Calculated properties

According to HSE06 hybrid DFT, Fe3Zn [Pm-3m] has a calculated band-gap energy of 0.00 eV.

At the GGA-PBEsol level, Heusler NbRu2Al shows a frequency of the lowest Γ-point optical mode (negative values denote imaginary frequencies) of 203.4 cm⁻¹.

According to GGA-PBEsol, RhPtAl2 [Cmmm] (on the lattice of RhNiAl2) has a mean distance to the closest neighbouring atom of 2.537 angstrom and an average distance from the Pt site to its 8 nearest neighbors of 2.537 angstrom.

According to GGA-PBEsol, CsRbKIrBr6 [F-43m, no. 216] has a directional harmonic mean hole mass ⟨1/mh*⟩⁻¹ of 2.337 m0, a G_VRH of 5.16 GPa, an E_VRH of 14.13 GPa, a highest Gamma-point phonon wavenumber of the calculated cell of 231.1 cm⁻¹ and a Hill-averaged Poisson ratio of 0.370.

According to GGA-PBEsol, H4NF-III (under +3% shear between [110] and [001]) has a calculated band-gap energy of 6.63 eV.

According to HSE06 hybrid DFT, AgAl2O3I [Cm, no. 8] has a V/N of 16.3 Å³ per atom.

At the PBEsol+DMFT level, CrAuSe4 [P2/m, no. 10] shows a max. long-lived d moment (PM state) of 3.252 μB and a largest instantaneous d-shell magnetic moment of 3.471 μB.

According to r2SCAN meta-GGA, AlBN2 [R3m, no. 160] (3 GPa) has a unit-cell parameter a of 2.836 angstrom, a c of 27.81 angstrom, a mass per unit volume of 3.384 g/cc, a mean distance to the closest neighbouring atom of 1.648 angstrom, a minimum first-shell distance around N of 1.516 angstrom and a distance from N to its farthest first-shell neighbor of 1.868 angstrom.

At the r²SCAN+D4 level, MgAsSe2Br [C2/m, no. 12] (using the MgSbSe2Br cell parameters) shows a calculated Eg^dir of 1.182 eV.

At the HSE06 hybrid DFT level, Al3BAs4 [Amm2, no. 38] shows a calculated Eg^dir of 1.217 eV.

According to GGA-PBEsol, Ni2Ge [P-62m, no. 189] has a 300 K lattice-scattering resistivity in the basal plane of 15.81 μΩ·cm, a phonon-limited resistivity along the c axis at 300 K of 11.11 μΩ·cm, a λ of 0.207 and a mean free path of electrons at 300 K of 12.11 nm.

According to GGA-PBEsol, LiVF6 [C2/m, no. 12] has a static dielectric constant ε0 of 8.0.

According to DFT-LDA, Tl3CO3F [P63/m] has an effective mass of electrons of 0.70 m0.

According to HISS, 8H-ZnS (-3.6% (10-10) biaxial strain) has a frequency of the lowest Γ-point optical mode (negative values denote imaginary frequencies) of 32.77 cm⁻¹.

According to HSE06 hybrid DFT, Ba9TeSe2 [C2/m, no. 12] has a DOS near EF (about ±0.4 eV) of 1.023 states/eV per atom, a highest Gamma-point phonon wavenumber of the calculated cell of 111.8 cm⁻¹ and a ΔE_mix vs. R-3m Ba3Se and R-3m Ba3Te of 3.584 meV per atom.

At the r2SCAN meta-GGA level, SrCaSc4O8 [F-43m, no. 216] shows a V/N of 13.7 Å³ per atom.

According to GGA-PBEsol, In2CS [P-4m2] (remark: doubtful) has an effective mass of electrons of 0.05 m0.

According to r2SCAN meta-GGA, AuGeAs2 [C2/m, no. 12] (+3% (100) biaxial strain) has a unit-cell parameter a of 11.27 angstrom, a b of 3.772 angstrom, a c of 4.270 angstrom, a mass per unit volume of 8.189 g/cc, a mean distance to the closest neighbouring atom of 2.570 angstrom and a minimum first-shell distance around Au of 2.528 angstrom.

At the PET-MAD-S 1.6 (machine-learned potential) level, CaGeF6 [R-3, no. 148] (remark: without LO-TO splitting) shows an ω_max(Γ) of 637 cm⁻¹.

According to GGA-PBEsol, Ge2N2O [I4/mmm, no. 139] (remark: without LO-TO splitting) has an ω_max(Γ) of 929 cm⁻¹.

In the lab, unstrained GdVO4 (I41/a) shows a highest zone-centre phonon of 830 cm⁻¹ (Raman). At the r2SCAN meta-GGA level, GdVO4 [P4/nbm] (-2% uniaxial strain along [110]) (remark: without LO-TO splitting) shows an ω_max(Γ) of 820 cm⁻¹.

At the r²SCAN+D3(BJ)+SOC level, RbMgAuSe2 [P2/c, no. 13] shows a calculated Eg^dir of 2.324 eV.

According to LAK, LiCdAs [R-3m, no. 166] (remark: doubtful: it includes the strain energy of another functional's geometry) has an E_form of -0.38 eV per atom.

According to GGA-PBEsol, CrMo2Pd6Zn3 [Cmmm, no. 65] (remark: not the ground state; without LO-TO splitting) has an ω_max(Γ) of 235 cm⁻¹.

According to DFT-LDA, Pd2AgSn2 [P3m1, no. 156] has a DOS near EF (about ±0.2 eV) of 0.340 states/eV per atom.

At the r²SCAN+rVV10 level, Sr2RuGa [R3m] (-1.5% biaxial strain in the (0001) plane) shows a DOS near EF (about ±0.2 eV) of 0.755 states/eV per atom, an average Fermi velocity of 3.986 10⁵ m/s, an E_strained − E_unstrained of 5.550 meV per atom and a mean in-plane stress σ∥ (positive = tensile) of -1.925 GPa.

At the r2SCAN meta-GGA level, Mg2Cd2SSe3 [P3m1, no. 156] shows a frequency of the lowest Γ-point optical mode (negative values denote imaginary frequencies) of 31.51 cm⁻¹, a direction-averaged optical dielectric constant of 5.000 and a long-wavelength refractive index n∞ averaged over polarisation directions of 2.236.

At the GGA-PBEsol level, MgHfSb [P4/nmm, no. 129] shows a bulk resistivity at room temperature of 12.8 μΩ·cm.

According to HSE06 hybrid DFT, ReIn [P6/mmm, no. 191] has a calculated band-gap energy of 0.00 eV.

According to HSE06 hybrid DFT, LaZn2Al2 [P4/mmm, no. 123] has a frequency of the lowest Γ-point optical mode (negative values denote imaginary frequencies) of 126.4 cm⁻¹.

According to r²SCAN-L, Be2CdSe2Te [Cmc21, no. 36] has a V/N of 22.2 Å³ per atom.

According to GGA-PBEsol, Ba2MgCdZn2Se6 [C2/m, no. 12] has a frequency of the lowest Γ-point optical mode (negative values denote imaginary frequencies) of 37.60 cm⁻¹, a direction-averaged optical dielectric constant of 7.098 and a long-wavelength refractive index n∞ averaged over polarisation directions of 2.664.